{"formula": "Cu₄MnSi₂S₇", "sg": "P1, triclinic", "xc": "HISS", "calculated largest eigenvalue gap in the neighborhood of the Fermi level [eV]": 2.943, "calculated energy separation between the highest filled and lowest empty states [eV]": 2.943, "largest single-site spin moment (m_max) [Bohr magnetons]": 4.477}
{"formula": "strontium scandate", "sg": "Fd3̄m, cubic", "case": "mercury on the scandium site, sublattice concentration 1/8", "xc": "HSE06", "calculated largest eigenvalue gap in the neighborhood of the Fermi level [eV]": 2.243, "calculated energy separation between the highest filled and lowest empty states [eV]": 1.196, "cell spin magnetic moment [Bohr magnetons]": 1, "largest single-site spin moment (m_max) [Bohr magnetons]": 0.222}
{"formula": "TlGeVCl₆", "sg": "P312, trigonal", "xc": "r²SCANh", "remark": "doubtful", "calculated largest eigenvalue gap in the neighborhood of the Fermi level [eV]": 1.372}
{"formula": "francium platinum hydride (Fr₂PtH₂)", "sg": "I4/mmm, tetragonal", "case": "cobalt on the platinum site, sublattice concentration 1/5", "xc": "r²SCAN+rVV10", "calculated largest eigenvalue gap in the neighborhood of the Fermi level [eV]": 0.406, "calculated energy separation between the highest filled and lowest empty states [eV]": 0.000}
{"formula": "cadmium zinc selenide (Cd₃ZnSe₄)", "sg": "Pmm2, orthorhombic", "xc": "HSE06", "calculated largest eigenvalue gap in the neighborhood of the Fermi level [eV]": 1.597, "calculated energy separation between the highest filled and lowest empty states [eV]": 1.597}
{"formula": "YScCu2O4", "sg": "P-3m1", "case": "S substituting for O (site 2 of 2), 1 in 16", "xc": "HSE06", "calculated largest eigenvalue gap in the neighborhood of the Fermi level [eV]": 3.572, "calculated energy separation between the highest filled and lowest empty states [eV]": 3.572}
{"formula": "delafossite copper indium oxide", "sg": "R3̄m, rhombohedral", "case": "selenium on the oxygen site, sublattice concentration 1/14", "xc": "HSE06", "calculated largest eigenvalue gap in the neighborhood of the Fermi level [eV]": 1.690, "calculated energy separation between the highest filled and lowest empty states [eV]": 1.690}
{"formula": "Rb₃OI", "sg": "P6₃/mmc, hexagonal", "case": "neutral iodine-site vacancy, periodic cell with 30 atoms", "xc": "WC", "remark": "doubtful: the moment doesn't fit the electron count, so bands are partly filled on this k-mesh", "calculated largest eigenvalue gap in the neighborhood of the Fermi level [eV]": 0.403, "calculated energy separation between the highest filled and lowest empty states [eV]": 0.000}
{"formula": "Ga7P2As4Sb", "sg": "Cm", "case": "neutral P-on-Ga antisite (site 7 of 7), 42-atom cell", "xc": "HSEsol", "calculated largest eigenvalue gap in the neighborhood of the Fermi level [eV]": 0.326, "calculated energy separation between the highest filled and lowest empty states [eV]": 0.326}
{"formula": "KBiS2", "sg": "P-3m1", "case": "neutral Bi vacancy, 36-atom cell", "lab value": "undoped KBiS2 (R-3m): band gap 1.55 eV (powder, diffuse reflectance)", "xc": "TASK", "calculated largest eigenvalue gap in the neighborhood of the Fermi level [eV]": 2.317, "calculated energy separation between the highest filled and lowest empty states [eV]": 0.000}
{"formula": "4H-SnS2", "sg": "P63mc", "case": "Rh substituting for Sn, 1 in 8", "lab value": "undoped SnS2 (4-layer polytype, P63mc): band gap 2.22 eV (optical absorption)", "xc": "r²SCAN+rVV10", "calculated largest eigenvalue gap in the neighborhood of the Fermi level [eV]": 1.071, "calculated energy separation between the highest filled and lowest empty states [eV]": 0.000}
{"formula": "RaCdSbF", "sg": "P4/nmm, tetragonal", "case": "neutral cadmium-site vacancy, periodic cell with 32 atoms", "xc": "HSE06", "calculated largest eigenvalue gap in the neighborhood of the Fermi level [eV]": 0.909, "calculated energy separation between the highest filled and lowest empty states [eV]": 0.000}
{"formula": "stannite Cu2CdSnSe4", "sg": "I-42m", "case": "V substituting for Cu, 1 in 8", "lab value": "undoped Cu2CdSnSe4 (tetragonal, I-42m): band gap 0.96 eV", "xc": "HSE06", "remark": "doubtful: the moment doesn't fit the electron count, so bands are partly filled on this k-mesh", "calculated largest eigenvalue gap in the neighborhood of the Fermi level [eV]": 0.587, "calculated energy separation between the highest filled and lowest empty states [eV]": 0.000, "cell spin magnetic moment [Bohr magnetons]": 3.25, "largest single-site spin moment (m_max) [Bohr magnetons]": 2.611}
{"formula": "GeBi4Te7", "sg": "P-3m1", "lab value": "band gap 0.22 eV (0 K)", "xc": "TASK", "calculated largest eigenvalue gap in the neighborhood of the Fermi level [eV]": 1.117, "calculated energy separation between the highest filled and lowest empty states [eV]": 1.117}
{"formula": "lithium titanium iridium silicide (LiTiIrSi)", "sg": "F4̄3m, cubic", "xc": "HSE06", "calculated largest eigenvalue gap in the neighborhood of the Fermi level [eV]": 1.820, "calculated energy separation between the highest filled and lowest empty states [eV]": 1.820}
{"formula": "In₇GaSe₄S₄", "sg": "P3m1, trigonal", "case": "iodine on the sulfur site (site 2 of 4), sublattice concentration 1/12", "xc": "HSE06+D3(BJ)", "calculated largest eigenvalue gap in the neighborhood of the Fermi level [eV]": 1.171, "calculated energy separation between the highest filled and lowest empty states [eV]": 0.000}
{"formula": "Al2TaNbO8", "sg": "C2", "case": "neutral O vacancy (site 2 of 4), 24-atom cell", "xc": "PBEsol", "calculated largest eigenvalue gap in the neighborhood of the Fermi level [eV]": 1.867, "calculated energy separation between the highest filled and lowest empty states [eV]": 0.798}
{"formula": "indium gallium zinc oxide", "sg": "R3m, rhombohedral", "case": "cobalt on the gallium site, sublattice concentration 1/4", "lab value": "undoped InGaZnO4 (R-3m): band gap 3.5 eV (single crystal)", "xc": "vdW-DF2", "calculated largest eigenvalue gap in the neighborhood of the Fermi level [eV]": 0.588, "calculated energy separation between the highest filled and lowest empty states [eV]": 0.588}
{"formula": "rhombohedral dibismuth tritelluride", "case": "sulfur on the tellurium site (3-fold site), sublattice concentration 1/21", "lab value": "undoped Bi2Te3 (tetradymite-type, R-3m): band gap 0.13 eV (300 K)", "xc": "DD-r²SCANH", "calculated largest eigenvalue gap in the neighborhood of the Fermi level [eV]": 0.939, "calculated energy separation between the highest filled and lowest empty states [eV]": 0.939}
{"formula": "potassium monouranate", "sg": "I4/mmm, tetragonal", "xc": "HISS", "calculated largest eigenvalue gap in the neighborhood of the Fermi level [eV]": 4.875, "calculated energy separation between the highest filled and lowest empty states [eV]": 4.875}
{"formula": "Mg₃Cd₄S₄Se₃", "sg": "P1, triclinic", "case": "tellurium on the sulfur site (next to 1 Cd and 3 Mg), sublattice concentration 1/8", "xc": "GW (G0W0 from r²SCAN)", "calculated largest eigenvalue gap in the neighborhood of the Fermi level [eV]": 2.519, "calculated energy separation between the highest filled and lowest empty states [eV]": 2.519}
{"formula": "GaAl2As2Sb", "sg": "P1", "xc": "HSE06", "calculated largest eigenvalue gap in the neighborhood of the Fermi level [eV]": 0.817, "calculated energy separation between the highest filled and lowest empty states [eV]": 0.817}
{"formula": "lutetium digermanate", "sg": "C2/m, monoclinic", "case": "neutral oxygen-site vacancy (site 2 of 3), periodic cell with 33 atoms", "xc": "HSE06", "calculated largest eigenvalue gap in the neighborhood of the Fermi level [eV]": 4.356, "calculated energy separation between the highest filled and lowest empty states [eV]": 4.356}
{"formula": "barium tin oxide (Ba₃Sn₂O₇)", "sg": "I4/mmm, tetragonal", "case": "hafnium on the tin site, sublattice concentration 1/4", "xc": "r²SCAN+rVV10", "calculated largest eigenvalue gap in the neighborhood of the Fermi level [eV]": 3.433, "calculated energy separation between the highest filled and lowest empty states [eV]": 3.433}
{"formula": "CdZn₇S₆Se₂", "sg": "Cm, monoclinic", "case": "antimony on the sulfur site (site 1 of 6), sublattice concentration 1/12", "xc": "HSE06", "remark": "doubtful: a missing or small moment may come from starting with too little spin, or none", "calculated largest eigenvalue gap in the neighborhood of the Fermi level [eV]": 1.394, "cell spin magnetic moment [Bohr magnetons]": 0.000, "largest single-site spin moment (m_max) [Bohr magnetons]": 0.000}
{"formula": "rubidium manganese sulfide (Rb₂Mn₃S₄)", "sg": "Ibam, orthorhombic", "case": "neutral sulfur-site vacancy, periodic cell with 36 atoms", "xc": "PBEsol0", "remark": "not the ground state", "calculated largest eigenvalue gap in the neighborhood of the Fermi level [eV]": 2.303, "calculated energy separation between the highest filled and lowest empty states [eV]": 2.303, "cell spin magnetic moment [Bohr magnetons]": 60, "largest single-site spin moment (m_max) [Bohr magnetons]": 4.540}
{"formula": "sodium yttrium thallium bromide (Na₂YTlBr₆)", "sg": "R3, rhombohedral", "case": "neutral bromine-site vacancy (site 1 of 2), periodic cell with 40 atoms", "xc": "DD-RSH-CAM", "calculated largest eigenvalue gap in the neighborhood of the Fermi level [eV]": 3.402, "calculated energy separation between the highest filled and lowest empty states [eV]": 2.219, "cell spin magnetic moment [Bohr magnetons]": 1, "largest single-site spin moment (m_max) [Bohr magnetons]": 0.131}
{"formula": "tantalum iridium silicide (TaIrSi)", "sg": "F4̄3m, cubic", "case": "ruthenium on the iridium site, sublattice concentration 1/16", "xc": "HSE06", "calculated largest eigenvalue gap in the neighborhood of the Fermi level [eV]": 1.315, "calculated energy separation between the highest filled and lowest empty states [eV]": 0.000}
{"formula": "In8Te2Se3S3", "sg": "Pm", "case": "Ge substituting for In (site 3 of 8), 1 in 16", "xc": "HSE06+D3(BJ)", "remark": "doubtful", "calculated largest eigenvalue gap in the neighborhood of the Fermi level [eV]": 0.360, "cell spin magnetic moment [Bohr magnetons]": 0.500, "largest single-site spin moment (m_max) [Bohr magnetons]": 0.073}
{"formula": "yttrium scandium indium nitride (Y₂Sc₃InN₆)", "sg": "Pmm2, orthorhombic", "case": "neutral scandium-site vacancy (site 1 of 3), periodic cell with 24 atoms", "xc": "r2SCAN", "remark": "doubtful: the moment doesn't fit the electron count, so bands are partly filled on this k-mesh", "calculated largest eigenvalue gap in the neighborhood of the Fermi level [eV]": 0.858, "calculated energy separation between the highest filled and lowest empty states [eV]": 0.000}
{"formula": "cesium gadolinium cadmium selenide (CsGdCdSe₃)", "sg": "Cmcm, orthorhombic", "case": "neutral cadmium-site vacancy, periodic cell with 36 atoms", "lab value": "undoped CsGdCdSe3 (Cmcm): band gap 2.54 eV (single crystal, (001) face)", "xc": "DD-r²SCANH", "calculated largest eigenvalue gap in the neighborhood of the Fermi level [eV]": 2.533, "cell spin magnetic moment [Bohr magnetons]": 40, "largest single-site spin moment (m_max) [Bohr magnetons]": 6.823}
{"formula": "sodalite-type C4A3", "case": "sulfur on the oxygen site (3-fold site), sublattice concentration 1/26", "xc": "PBEsol", "calculated largest eigenvalue gap in the neighborhood of the Fermi level [eV]": 3.524, "calculated energy separation between the highest filled and lowest empty states [eV]": 3.524}